Calculated properties

1. Na2IrF6 (space group P-31m), under 10 GPa pressure: HISS average volume per atom 11.6 Å^3/atom
2. Zr4MoN4 (space group I4/m), -0.75% biaxial strain in the (001) plane: GGA-PBEsol average volume per atom 12.3 Å^3/atom
3. TaNi4Al5 (space group P4/mmm), ε_biax = +1.5% in the (001) plane: rMS-RPBEl average volume per atom 13.0 Å^3/atom
4. Sc4AsTeSeS (space group P2/m): GGA-PBEsol average volume per atom 20.2 Å^3/atom
5. Fe2IrB3 (space group R32): HISS average volume per atom 8.6 Å^3/atom
6. Ag3Sn4 (space group P-3m1): PET-OMat-S (machine-learned potential) average volume per atom 25.0 Å^3/atom
7. Mn8Co10NiPd (space group I4/mmm), under 2.5 GPa pressure: MACE-MPA-0 (machine-learned potential) average volume per atom 11.8 Å^3/atom
8. Ag5Cu3 (space group I4mm), -2% [100] uniaxial strain: HSE average volume per atom 15.6 Å^3/atom
9. C12H12Br12 (space group P-1): rVV10 average volume per atom 16.2 Å^3/atom
10. Ti3Cu (space group Pm-3m), ε_biax = +0.5% in the (110) plane: EAM (force field) average volume per atom 16.5 Å^3/atom; vs experimental value: unstrained Ti3Cu (P4/mmm): volume 15.53 Å³/atom (diffraction)
11. TaNb3As4Se4 (space group C2), under 5 GPa pressure: r²SCAN average volume per atom 18.3 Å^3/atom
12. MgNiO2 (space group Pmmm): GGA-PBEsol average volume per atom 9.0 Å^3/atom